Calculated properties

Within MACE-MPA-0 (machine-learned potential), rock-salt hafnium carbide [Fm-3m, no. 225] ([001] axis strained by -3%, remaining dimensions unchanged) is found to have an energy relative to the unstrained cell of 22.34 meV/atom and a uniaxial stress, positive in tension of -19.88 GPa. RuCo3Si4 [R3, no. 146] (-0.75% (0001) biaxial strain) was studied in CHGNet 0.3.0 (machine-learned potential), where its energy relative to the unstrained cell equals 1.115 meV/atom and its mean in-plane stress, positive in tension equals -2.039 GPa. HfTi4V2N7 [R3m, no. 160] was studied in GGA-PBE, where its lattice constant a equals 3.015 Å, its lattice constant c equals 51.49 Å, its density equals 7.002 g/cm³ and its mean distance to the nearest neighbour equals 2.114 Å. Within DFT-LDA, Co4Al3Si [R3, no. 146] (+1.6% (0001) biaxial strain) is found to have a density of states within about 0.2 eV of the Fermi level of 0.862 states/eV per atom, a spin polarisation near the Fermi level of -16.94 % and a largest spin moment on one atom of 0.512 μB. Within GGA-PBE, ScInN2 [R-3m, no. 166] (-1.5% axial strain in the [0001] direction) is found to have a mean transverse strain of 0.301 %. As measured, CsMnP (P4/nmm) has a = 4.28, c = 8.737 Å (diffraction). CsMnP [P4/nmm, no. 129] (spin-unpolarized) was studied in GGA-PBEsol, where its lattice constant a equals 3.891 Å, its lattice constant c equals 11.88 Å, its density equals 4.040 g/cm³ and its mean distance to the nearest neighbour equals 2.632 Å. ZrTi2 [P6/mmm, no. 191] (+1% (0001) biaxial strain) was studied in GGA-PBEsol, where its volume equals 19 Å³ per atom. LaGa3B4O12 [R32, no. 155] was studied in GGA-PBE, where its electron effective mass equals 0.65 electron masses. Within GGA-PBEsol, NbRuCo [Imma, no. 74] (+2% (100) biaxial strain) is found to have a lattice constant a of 4.707 Å, a lattice constant b of 5.081 Å, a lattice constant c of 7.037 Å, a density of 9.983 g/cm³, a mean distance to the nearest neighbour of 2.542 Å and a shortest distance from Co to its first shell of neighbours of 2.353 Å. Within GGA-PBEsol, ScAlN2 [P-3m1, no. 164] ([1-100]–[0001] shear strain: +1.8%) is found to have a mean distance to the nearest neighbour of 2.115 Å, a shortest distance from Sc to its first shell of neighbours of 2.176 Å and a longest distance from Sc to its first shell of neighbours of 2.203 Å. BaSrTiSnO6 [F-43m, no. 216] was studied in GGA-PBEsol, where its formation energy equals -2.8 eV per atom. A two-dimensional (2D) nanosheet of ScBiSe2Te was studied in AM05 (remark: doubtful), where its ionization energy equals 4.9 eV. Within PBEsol+D3, NiAs-type MgTe [P63/mmc] is found to have a shear modulus (Hill average) of 24.52 GPa, a Young's modulus (Hill average) of 63.17 GPa and an energy relative to the wurtzite structure of -87.63 meV/atom. SnSiTe [P4/nmm, no. 129] (+0.8% (001) biaxial strain) was studied in rVV10 (remark: doubtful), where its energy relative to the unstrained cell equals 0.830 meV/atom. In experiments on GaP (F-43m), the volume is 20.24 Å³/atom (diffraction). Within GGA-PBE, gallium phosphide [R-3m, no. 166] is found to have a volume of 21 Å³ per atom. Within GFN1-xTB (tight binding), WMo2ReS8 [P-6m2, no. 187] (ε_biax = +2.4% in the (0001) plane, all other strains zero) (remark: doubtful: it relaxed to a cell whose proportions differ from the given one's by over 8%) is found to have a density of states within about 0.4 eV of the Fermi level of 0.202 states/eV per atom, an energy relative to the unstrained cell of 12.44 meV/atom and a mean in-plane stress, positive in tension of 4.573 GPa. HfTaCN [P3m1, no. 156] was studied in GGA-PBEsol, where its density equals 13.87 g/cm³, its mean distance to the nearest neighbour equals 2.251 Å, its lattice constant a equals 3.047 Å, its lattice constant c equals 5.738 Å and its mean distance from the Ta site to its 6 nearest neighbours equals 2.240 Å. CuAu-ordered Ga2SbAs (ε_biax = +2.25% in the (100) plane, all other strains zero) was studied in r²SCAN, where its energy relative to the unstrained cell equals 11.57 meV/atom and its mean in-plane stress, positive in tension equals 2.994 GPa. Within GGA-PBEsol, a two-dimensional (2D) nanosheet of TiSnS4 is found to have a density of states within about 0.2 eV of the Fermi level of 0.134 states/eV per atom. Within PET-MAD-S 1.6+D3(BJ) (machine-learned potential), MoSSe [P63mc, no. 186] (ε_biax = +2.25% in the (0001) plane, all other strains zero) is found to have an energy relative to the unstrained cell of 12.89 meV/atom and a mean in-plane stress, positive in tension of 4.477 GPa. MgHg3O4 [Amm2, no. 38] was studied in MACE-MPA-0 (machine-learned potential), where its volume equals 17 Å³ per atom. Hf3Nb5N8 [Fmm2] was studied in GGA-PBEsol, where its volume equals 11 Å³ per atom. Within r²SCAN, NiCu3 [Cmmm, no. 65] is found to have a density of states within about 0.2 eV of the Fermi level of 0.484 states/eV per atom and a mean Fermi velocity of 5.778 10⁵ m/s. CdSnS2 [P4/mmm, no. 123] was studied in GGA-PBEsol (remark: doubtful), where its mean Fermi velocity equals 6.896 10⁵ m/s. CuPt-type InGaAs2 was studied in DFT-LDA, where its volume equals 25 Å³ per atom. A two-dimensional (2D) nanosheet of molybdenum diselenide (uniaxial strain εxx = -0.5%, x ∥ shortest lattice vector) was studied in Stillinger-Weber (force field) (remark: without LO-TO splitting), where its highest zone-center phonon equals 403 cm⁻¹. Ga3PAs2 [P3m1, no. 156] (-1.5% (0001) biaxial strain) was studied in GGA-PBE, where its energy relative to the unstrained cell equals 5.180 meV/atom and its mean in-plane stress, positive in tension equals -2.502 GPa. Mn2GaAl [Pmmm, no. 47] (ferromagnetic configuration) was studied in GGA-PBE, where its magnetic moment equals 1.2 μB per atom. Within BLYP, HfWO4 [P4/mmm, no. 123] is found to have a volume of 11 Å³ per atom. Experiment gives Ba2YTaO6 (Fm-3m) at ambient pressure a band gap of 4.6 eV (powder, diffuse reflectance). barium yttrium tantalate [Fm-3m, no. 225] (under an applied pressure of 2.5 GPa) was studied in HSE, where its calculated band gap equals 5.0 eV. Ta2NbC3 [C2/m, no. 12] was studied in PET-OMat-S (machine-learned potential), where its lowest optical phonon at the zone centre (negative if imaginary) equals 82.36 cm⁻¹. Within rSCAN, a sheet of Tl2ClI (+3% biaxial strain in its plane) is found to have an energy relative to the unstrained cell of 7.528 meV/atom and a mean in-plane stress, positive in tension of 0.684 N/m.